Q: What does LDA give for MgTiTeO6 (P312)?
A: The relative permittivity ε_r (electronic contribution, averaged over directions) is 4.571, the n_∞ (orientational average) is 2.138 and the optical anisotropy Δn (n_e − n_o) is -0.410.

Q: What does PBEsol+D3(BJ) give for monoclinic CdAsO2Cl (P21/m)?
A: The relative permittivity ε_r (electronic contribution, averaged over directions) is 4.453 and the n_∞ (orientational average) is 2.110.

Task: estimate the PBEsol result for trigonal CaZn5O6 (P31m) (remark: doubtful).
Answer: relative permittivity ε_r (electronic contribution, averaged over directions) 4.622, mean phonon thermal conductivity κ_ph at a temperature of 300 K 12.46 W/(m·K), κ_L (⊥ c, 300 K) 12.07 W/(m·K), directionally averaged lattice thermal conductivity at 300 K without isotope scattering 13.01 W/(m·K) and n_∞ (orientational average) 2.150

Task: estimate the r2SCAN+D3(BJ)-ATM result for rhombohedral BaMgS2O8 (R-3).
Answer: relative permittivity ε_r (electronic contribution, averaged over directions) 2.635, n_∞ (orientational average) 1.623 and optical anisotropy Δn (n_e − n_o) -0.029

Q: What does PBEsol give for monoclinic Si2Se3S (C2)?
A: The relative permittivity ε_r (electronic contribution, averaged over directions) is 6.491, the mean phonon thermal conductivity κ_ph at a temperature of 300 K is 5.125 W/(m·K), the directionally averaged lattice thermal conductivity at 300 K without isotope scattering is 5.303 W/(m·K) and the n_∞ (orientational average) is 2.548.

Task: estimate the PBEsol result for tetragonal PbZn4SSe4 (I-4m2) (remark: doubtful).
Answer: relative permittivity ε_r (electronic contribution, averaged over directions) 7.915 and n_∞ (orientational average) 2.813

Q: What does PBEsol give for tetragonal AgHI2 (I4/mcm) (remark: doubtful)?
A: The relative permittivity ε_r (electronic contribution, averaged over directions) is 7.574 and the n_∞ (orientational average) is 2.752.

When unstrained Si3N4 (phase not stated) is measured, the electronic permittivity is 4. When unstrained Si3N4 (α, P31c) is measured, the refractive index is 2.1 (single crystal).
Task: estimate the r2SCAN+D3(BJ) result for α-Si3N4 (+1.5% biaxial strain in the (11-20) plane).
Answer: relative permittivity ε_r (electronic contribution, averaged over directions) 4.045 and n_∞ (orientational average) 2.011

Task: estimate the PBEsol result for rhombohedral NaRhSe2 (R-3m) (on the lattice of NaRhS2) (remark: doubtful).
Answer: relative permittivity ε_r (electronic contribution, averaged over directions) 15.03 and n_∞ (orientational average) 3.876

Task: estimate the r2SCAN result for rhombohedral AgLaTe2 (R-3m).
Answer: relative permittivity ε_r (electronic contribution, averaged over directions) 9.470 and n_∞ (orientational average) 3.077

Q: What does PBEsol give for monoclinic NaIn2GaI4 (P2/m) (+0.75% uniaxial strain along [001]) (remark: doubtful)?
A: The relative permittivity ε_r (electronic contribution, averaged over directions) is 7.240 and the n_∞ (orientational average) is 2.691.

Task: estimate the PBEsol result for NaRa2O6Br (Fm-3m) (on the lattice of NaRa2O6I) (remark: doubtful).
Answer: relative permittivity ε_r (electronic contribution, averaged over directions) 4.078 and n_∞ (orientational average) 2.019

Task: estimate the PBEsol result for monoclinic RbKNa4H6 (C2/m).
Answer: relative permittivity ε_r (electronic contribution, averaged over directions) 3.072 and n_∞ (orientational average) 1.753

Task: estimate the EV93 result for rhombohedral MgSnBr6 (R-3) (+3% biaxial strain in the (0001) plane, other dimensions held).
Answer: relative permittivity ε_r (electronic contribution, averaged over directions) 4.285 and n_∞ (orientational average) 2.070

Q: What does r2SCAN+D3(BJ)-ATM give for InGeO3 (P-31m)?
A: The relative permittivity ε_r (electronic contribution, averaged over directions) is 3.820 and the n_∞ (orientational average) is 1.954.

Task: estimate the PBEsol result for Ga3AlP2As2 (Pmm2) (remark: doubtful).
Answer: relative permittivity ε_r (electronic contribution, averaged over directions) 11.13 and n_∞ (orientational average) 3.336

Task: estimate the PBEsol result for CsRbKIrBr6 (F-43m).
Answer: relative permittivity ε_r (electronic contribution, averaged over directions) 3.493, n_∞ (orientational average) 1.869 and optical anisotropy Δn (n_e − n_o) 0.000

Q: What does r2SCAN give for tetragonal MgCdF4 (I41md)?
A: The relative permittivity ε_r (electronic contribution, averaged over directions) is 2.203, the n_∞ (orientational average) is 1.484 and the optical anisotropy Δn (n_e − n_o) is 0.027.

Q: What does r2SCAN+D3(BJ)-ATM give for monoclinic Ag3NbS2TeSe (Cm)?
A: The relative permittivity ε_r (electronic contribution, averaged over directions) is 5.429 and the n_∞ (orientational average) is 2.330.

Q: What does PBEsol give for Fr2AsOCl3F2 (Cm)?
A: The relative permittivity ε_r (electronic contribution, averaged over directions) is 2.772 and the n_∞ (orientational average) is 1.665.

Q: What does r2SCAN+D3(BJ)-ATM give for cubic Fr3CsAt4 (Im-3m)?
A: The relative permittivity ε_r (electronic contribution, averaged over directions) is 3.544, the n_∞ (orientational average) is 1.883 and the optical anisotropy Δn (n_e − n_o) is 0.000.

Q: What does r2SCAN+D3(BJ)-ATM give for orthorhombic K2Li2SnTe4 (Fmm2) (+3.6% biaxial strain in the (001) plane)?
A: The relative permittivity ε_r (electronic contribution, averaged over directions) is 5.481 and the n_∞ (orientational average) is 2.341.

Q: What does PBEsol give for monoclinic MgInAlSe2S2 (C2)?
A: The relative permittivity ε_r (electronic contribution, averaged over directions) is 5.644 and the n_∞ (orientational average) is 2.376.

Q: What does r2SCAN give for Sr2CaMgO4 (Cmmm)?
A: The relative permittivity ε_r (electronic contribution, averaged over directions) is 3.531 and the n_∞ (orientational average) is 1.879.

Task: estimate the PBEsol result for cubic LiCuTe (F-43m) (remark: doubtful).
Answer: relative permittivity ε_r (electronic contribution, averaged over directions) 9.613 and n_∞ (orientational average) 3.100

Task: estimate the HLE16 result for rhombohedral LiK2BiCl6 (R3).
Answer: relative permittivity ε_r (electronic contribution, averaged over directions) 2.620, n_∞ (orientational average) 1.619 and optical anisotropy Δn (n_e − n_o) -0.012

When Sr4Ti3O10 (I4/mmm) is measured, the electronic permittivity is 4.7 (powder, infrared reflectivity fit).
Q: What does PBEsol give for tetragonal Sr4Ti3O10 (I4/mmm)?
A: The relative permittivity ε_r (electronic contribution, averaged over directions) is 5.658, the n_∞ (orientational average) is 2.379 and the optical anisotropy Δn (n_e − n_o) is -0.049.

Task: estimate the PBEsol result for tetragonal PbZn3S4 (I-42m).
Answer: relative permittivity ε_r (electronic contribution, averaged over directions) 6.901 and n_∞ (orientational average) 2.627

Task: estimate the PBEsol result for orthorhombic Al2In2P3Sb (Pmm2) (remark: doubtful).
Answer: relative permittivity ε_r (electronic contribution, averaged over directions) 10.93 and n_∞ (orientational average) 3.306

In the lab, In2O3 (Ia-3) shows an electronic permittivity of 3.95 and a refractive index of 2.1.
Q: What does r2SCAN give for orthorhombic In2O3 (Pnma) (remark: doubtful)?
A: The relative permittivity ε_r (electronic contribution, averaged over directions) is 5.473 and the n_∞ (orientational average) is 2.340.

Task: estimate the PBEsol+D4 result for cubic Cs3SeO4F (P-43m).
Answer: relative permittivity ε_r (electronic contribution, averaged over directions) 2.587, n_∞ (orientational average) 1.608 and optical anisotropy Δn (n_e − n_o) 0.000

Task: estimate the GAM result for BaSrCdF6 (Imm2).
Answer: relative permittivity ε_r (electronic contribution, averaged over directions) 2.392 and n_∞ (orientational average) 1.547